First-principles data

compound & space group & case & functional & remark & result & measured \\
\hline
SnVO$_{2}$ & #166 & - & WC & - & near-Fermi-level density of states (DOS, window half-width ≈ 0.2 eV) 1.011 states/eV per atom; average band velocity magnitude at E$_{F}$ 1.994 10⁵ m/s; spin polarization around the Fermi energy 89.99 %; maximum site-projected spin moment 1.628 μ_B & - \\
ZnSr & #63 & - & AM05 & - & near-Fermi-level density of states (DOS, window half-width ≈ 0.2 eV) 0.919 states/eV per atom; average band velocity magnitude at E$_{F}$ 3.591 10⁵ m/s & - \\
WAu4 & R-3m & - & HISS & - & near-Fermi-level density of states (DOS, window half-width ≈ 0.2 eV) 0.396 states/eV per atom & - \\
GaZn$_{2}$Ca$_{3}$ & #123 & under biaxial strain of -0.5% in the (100) plane & HSE06 & - & near-Fermi-level density of states (DOS, window half-width ≈ 0.2 eV) 0.496 states/eV per atom; ΔE vs. the undeformed cell 0.275 meV/atom; average in-plane stress (σ$_{xx}$ + σ$_{yy}$)/2 (tensile > 0) -0.286 GPa & - \\
diyttrium carbide & #194 & - & HSE06 & - & near-Fermi-level density of states (DOS, window half-width ≈ 0.2 eV) 0.565 states/eV per atom & - \\
V$_{2}$GeC MAX phase & - & - & HSE06 & - & near-Fermi-level density of states (DOS, window half-width ≈ 0.2 eV) 0.357 states/eV per atom & - \\
HfScO & #129 & - & vdW-DF3-opt2 & - & near-Fermi-level density of states (DOS, window half-width ≈ 0.2 eV) 0.551 states/eV per atom & - \\
Nd2AuZnSi2 & P-6m2 & at 4 GPa & GGA-PBEsol & doubtful: the average over energy may be far from the value at the Fermi level itself, and can even change the other way & near-Fermi-level density of states (DOS, window half-width ≈ 0.2 eV) 2.769 states/eV per atom & - \\
antiperovskite tetracobalt nitride & - & - & LDA & - & near-Fermi-level density of states (DOS, window half-width ≈ 0.2 eV) 1.443 states/eV per atom; spin polarization around the Fermi energy -74.17 %; maximum site-projected spin moment 1.846 μ_B & Co4N (Pm-3m): ordered moment = 1.43 μB (film, for Co, 300 K, XMCD) \\
GaAuCaSr & #160 & - & optB86b-vdW & - & near-Fermi-level density of states (DOS, window half-width ≈ 0.2 eV) 0.746 states/eV per atom; average band velocity magnitude at E$_{F}$ 4.014 10⁵ m/s & - \\
CaLuGaSi & Amm2 & - & r²SCAN & - & near-Fermi-level density of states (DOS, window half-width ≈ 0.2 eV) 0.611 states/eV per atom; intraband plasma frequency ω$_{p}$ (isotropic average) 3.144 eV; orientationally averaged ρλ figure of merit 18.48 10⁻¹⁶ Ω m² & - \\
SnInNi$_{6}$ & #187 & - & r²SCAN & - & near-Fermi-level density of states (DOS, window half-width ≈ 0.2 eV) 1.033 states/eV per atom & - \\
Nb$_{3}$Ta$_{2}$Ti & #123 & - & OFR2 & - & near-Fermi-level density of states (DOS, window half-width ≈ 0.2 eV) 1.659 states/eV per atom & - \\
Si4C3Ge & Pmm2 & - & GGA-PBEsol & - & near-Fermi-level density of states (DOS, window half-width ≈ 0.2 eV) 0.101 states/eV per atom & - \\
Hf2CuAl & Amm2 & - & rev-vdW-DF2 & - & near-Fermi-level density of states (DOS, window half-width ≈ 0.2 eV) 1.047 states/eV per atom; average band velocity magnitude at E$_{F}$ 2.702 10⁵ m/s & - \\
RuCrTiTa & #99 & - & BEEF-vdW & - & near-Fermi-level density of states (DOS, window half-width ≈ 0.2 eV) 0.698 states/eV per atom; average band velocity magnitude at E$_{F}$ 3.889 10⁵ m/s; spin polarization around the Fermi energy -9.99 %; maximum site-projected spin moment 0.661 μ_B & - \\
Mo$_{2}$HfTaP$_{4}$ & #38 & at the lattice parameters of TaNbMo$_{2}$P$_{4}$ & r2SCAN+SOC & - & near-Fermi-level density of states (DOS, window half-width ≈ 0.2 eV) 0.281 states/eV per atom & - \\
PdCu3 & Cmcm & - & SG4 & - & near-Fermi-level density of states (DOS, window half-width ≈ 0.2 eV) 0.342 states/eV per atom & - \\
Sc3As2S & P-3m1 & +3.6% biaxial strain in the (0001) plane, other dimensions held & GGA-PBEsol & - & near-Fermi-level density of states (DOS, window half-width ≈ 0.2 eV) 0.332 states/eV per atom; ΔE vs. the undeformed cell 31.58 meV/atom; average in-plane stress (σ$_{xx}$ + σ$_{yy}$)/2 (tensile > 0) 6.882 GPa & - \\
CuLuNO & #123 & - & HSE06 & - & near-Fermi-level density of states (DOS, window half-width ≈ 0.2 eV) 0.228 states/eV per atom; average band velocity magnitude at E$_{F}$ 5.716 10⁵ m/s & - \\
CoFe$_{7}$ & #166 & - & rSCAN & - & near-Fermi-level density of states (DOS, window half-width ≈ 0.2 eV) 0.613 states/eV per atom; spin polarization around the Fermi energy -59.18 %; maximum site-projected spin moment 2.803 μ_B & - \\
NiCoLa$_{2}$S$_{6}$ & #148 & - & GGA-PBEsol & - & near-Fermi-level density of states (DOS, window half-width ≈ 0.2 eV) 0.581 states/eV per atom; modulus of rigidity (Hill average) 20.78 GPa; Young's modulus (Voigt–Reuss–Hill average) 58.55 GPa; elastic stiffness coefficient c$_{11}$ 141.7 GPa; elastic stiffness coefficient c$_{12}$ 110.2 GPa; elastic stiffness coefficient c$_{13}$ 81.98 GPa & - \\
CuRu$_{2}$Ta & #225 & - & SCAN & - & near-Fermi-level density of states (DOS, window half-width ≈ 0.2 eV) 1.304 states/eV per atom; average band velocity magnitude at E$_{F}$ 2.942 10⁵ m/s & - \\
WCoCu & Imm2 & on the lattice of WCoPt & WC & - & near-Fermi-level density of states (DOS, window half-width ≈ 0.2 eV) 0.765 states/eV per atom; average band velocity magnitude at E$_{F}$ 3.068 10⁵ m/s & - \\